Calculated properties

Formula; Space group; Case; Functional; Remark; Volume [Å³ per atom]; lab value
orthorhombic CaLaAgSeTe2; Cmcm; -; DFT (r2SCAN); -; 29.7; -
orthorhombic ordered GaAs0.25Sb0.75; Pmm2; -; OFR2; -; 26.6; -
L11 PdPt; -; -; EAM (force field); -; 14.7; -
orthorhombic GaAl2B2P5; Imm2; -; DFT (LDA); -; 16.2; -
orthorhombic TaNb2Mn; Immm; -; DFT (LDA); -; 15.5; -
trigonal SrMn2Sb2; P-3m1; +1% biaxial strain in the (0001) plane; DFT (r2SCAN); "not the ground state; doubtful: it relaxed to a cell whose proportions differ from the given one's by over 8%"; 29.5; -
rhombohedral SnHfO3; R3m; started as R3m; MS0; -; 14.2; -
trigonal CdSn2Se2Te; P3m1; -; DFT-PBEsol; -; 26.5; -
hexagonal Zr3Rh2PdAl3; P-62m; -; BLYP; -; 18.2; -
tetragonal MgYScPt2; I-4m2; -; hybrid DFT (HSE06); -; 20.8; -
Pt2PdZn4; I4/mmm; -; DFT (r2SCAN); -; 15.4; -
rhombohedral ScInS2; R-3m; -; DFT (r2SCAN); -; 22.7; -
orthorhombic Ta2Nb2AsN3; Pmm2; +1.6% biaxial strain in the (001) plane; DFT-PBEsol; -; 12.4; -
tetragonal ordered PbSe0.5Te0.5; P4/nmm; -; DFT-PBEsol; -; 30.9; -
tetragonal MgLa2Y; I-4m2; -; PET-MAD-S 1.6 (machine-learned potential); -; 31.9; -
β-PbF2; -; -; DFT (r2SCAN); -; 17.3; volume 17.46 Å³/atom (diffraction)
LiNCO; R-3; -; PET-MAD-S 1.6 (machine-learned potential); -; 13.3; -
Hf2TiN2; C2/m; -; r2SCAN+D3(BJ)-ATM; -; 12.9; -
hexagonal diamond Si; P6_3/mmc; +3% biaxial strain in the (10-10) plane; GFN1-xTB (tight binding); -; 23.0; unstrained Si (Fd-3m): volume 20.02 Å³/atom (298 K, diffraction)
tetragonal SrTiO3; -; -; hybrid DFT (HSE06); -; 11.8; volume 11.84 Å³/atom (diffraction)
orthorhombic RbSe; Immm; -; DFT-PBEsol; -; 40.9; -
BaMgAuAg; R3m; -; HSEsol; -; 27.2; -
trigonal CsCu3O2; P-3m1; -; vdW-DF3-opt2; -; 20.2; volume 21.65 Å³/atom (diffraction)
Ti2MoGa2; C2/m; -; AM05; -; 15.2; -